Q: What does PET-MAD-S 1.6 (machine-learned potential) give for Ca₃BN₃ [#123]?
A: The lowest optical-branch frequency at the BZ center (negative for an imaginary mode) is 117.2 cm⁻¹.

Task: estimate the RPA@r2SCAN result for the Pt-Pd compound Pt₇Pd [#225].
Answer: ΔE_f -0.06 eV per atom

Q: What does MGGAC give for ZrTi₂AgN (zirconium titanium silver nitride) [#123]?
A: The near-Fermi-level density of states (DOS, window half-width ≈ 0.2 eV) is 0.778 states/eV per atom.

Q: What does r2SCAN give for As₂O₂Se [#139]?
A: The ΔE_f is -0.45 eV per atom.

Q: What does r2SCAN give for ZrCoAs (zirconium cobalt arsenide) [#216] ((001) biaxial strain, ε = +2.4%) (remark: without LO-TO splitting)?
A: The highest-frequency Γ mode without LO–TO splitting is 251 cm⁻¹.

Task: estimate the MACE-MPA-0 (machine-learned potential) result for Ga₃Al₂P₄Bi [#160].
Answer: arithmetic mean of the Voigt and Reuss shear moduli 28.16 GPa, E_Hill 74.42 GPa, elastic stiffness coefficient c11 111.9 GPa, elastic stiffness coefficient c12 49.56 GPa, elastic stiffness coefficient c13 44.19 GPa and elastic stiffness coefficient c33 126.0 GPa

Task: estimate the PBEsol result for wurtzite MnTe (remark: not the ground state).
Answer: average volume per atom 30.6 Å³/atom
Experimentally, MnTe (P63/mmc) has a volume of 25.08 Å³/atom (diffraction).

Task: estimate the AM05 result for Co₅Si (cobalt silicide) [#10].
Answer: calculated VBM–CBM gap 0.00 eV

Q: What does r2SCAN give for InSeF [#186]?
A: The lowest optical-branch frequency at the BZ center (negative for an imaginary mode) is 38.83 cm⁻¹.

Task: estimate the PBEsol result for CdHg4Te5 [R3m].
Answer: elastic stiffness coefficient c44 12.13 GPa, polycrystalline Poisson's ratio ν (Hill average) 0.350, longitudinal sound velocity v_l (polycrystalline) 2.843 km s⁻¹, transverse wave speed c_T in a polycrystalline solid 1.367 km s⁻¹ and Debye temperature from elastic wave velocities 140.7 K

Task: estimate the rigid-ion Morse (force field) result for Ca₂Zr₃O₈ (calcium zirconium oxide) [#12].
Answer: average volume per atom 14.6 Å³/atom

Task: estimate the r2SCAN result for wurtzite ZnO [#186] ((10-10) biaxial strain, ε = -2.25%) (remark: without LO-TO splitting).
Answer: highest-frequency Γ mode without LO–TO splitting 551 cm⁻¹
Experiment gives unstrained ZnO (P63mc) a highest zone-centre phonon of 551.7 cm⁻¹ (single crystal, 10 K, inelastic neutron scattering).

Task: estimate the HSE06 result for the Ca-In-Pd compound CaInPd₂ [#123].
Answer: near-Fermi-level density of states (DOS, window half-width ≈ 0.4 eV) 0.269 states/eV per atom and mixing enthalpy with respect to Pm-3m CaPd and Pm-3m InPd -54.41 meV atom⁻¹

Task: estimate the PBEsol result for Sr3SeTe2 [Immm].
Answer: average volume per atom 33.9 Å³/atom

Q: What does AM05 give for GaAl₂Sb₃ (gallium aluminum antimonide) [#44] (remark: doubtful: it includes the strain energy of another functional's geometry)?
A: The ΔE_f is -0.11 eV per atom.

Q: What does PET-OMat-S (machine-learned potential) give for CsPdBr₃ (cesium palladium bromide) [#12] ((100) biaxial strain, ε = +4.5%)?
A: The average volume per atom is 42.0 Å³/atom.

Task: estimate the MACE-MPA-0 (machine-learned potential) result for Mg₅OTe₄ [#119].
Answer: arithmetic mean of the Voigt and Reuss shear moduli 13.84 GPa, E_Hill 37.18 GPa, elastic stiffness coefficient c11 67.59 GPa, elastic stiffness coefficient c12 28.72 GPa, elastic stiffness coefficient c13 29.29 GPa and elastic stiffness coefficient c33 49.21 GPa

Q: What does r2SCAN give for the Sc-Ru-Pd compound Sc₂RuPd [#123]?
A: The elastic stiffness coefficient c33 is 232.9 GPa, the elastic stiffness coefficient c44 is 51.78 GPa, the polycrystalline Poisson's ratio ν (Hill average) is 0.301, the longitudinal sound velocity v_l (polycrystalline) is 5.509 km s⁻¹, the transverse wave speed c_T in a polycrystalline solid is 2.940 km s⁻¹ and the Debye temperature from elastic wave velocities is 380.4 K.

Task: estimate the LDA result for the Sc-Zr-Zn compound Sc₂ZrZn [#123] (remark: doubtful: the average over energy may be far from the value at the Fermi level itself, and can even change the other way).
Answer: near-Fermi-level density of states (DOS, window half-width ≈ 0.2 eV) 0.988 states/eV per atom

Task: estimate the SevenNet-l3i5 (machine-learned potential) result for BaCa5Ga2O2 [I4/mmm].
Answer: Debye temperature from elastic wave velocities 302.1 K

Q: What does PBEsol give for ScCu₃Al₂O₆ (scandium copper aluminum oxide) [#164]?
A: The lowest optical-branch frequency at the BZ center (negative for an imaginary mode) is 46.70 cm⁻¹, the one-third of the trace of the high-frequency dielectric tensor is 5.922, the isotropically averaged refractive index n(λ → ∞) is 2.433 and the n_e − n_o is -0.290.

Q: What does PET-OMat-S (machine-learned potential) give for the Zr-Ir-Pt-Zn compound ZrIrPtZn [#119] (remark: without LO-TO splitting)?
A: The highest-frequency Γ mode without LO–TO splitting is 218 cm⁻¹.

Q: What does PET-MAD-S 1.6+D3(BJ) (machine-learned potential) give for RbBe₂F₅ (rubidium beryllium fluoride) [#5]?
A: The lowest optical-branch frequency at the BZ center (negative for an imaginary mode) is 71.42 cm⁻¹.

Task: estimate the PBEsol result for Ti2Ir2NiCuAl2 [P-4m2].
Answer: lowest optical-branch frequency at the BZ center (negative for an imaginary mode) 89.25 cm⁻¹, ab-plane electron-phonon resistivity at 300 K 63.40 μΩ-cm, phonon-induced electrical resistivity in the c direction at 300 K 75.71 μΩ-cm, e-ph coupling constant 0.694 and electron mean free path at 300 K 1.798 nm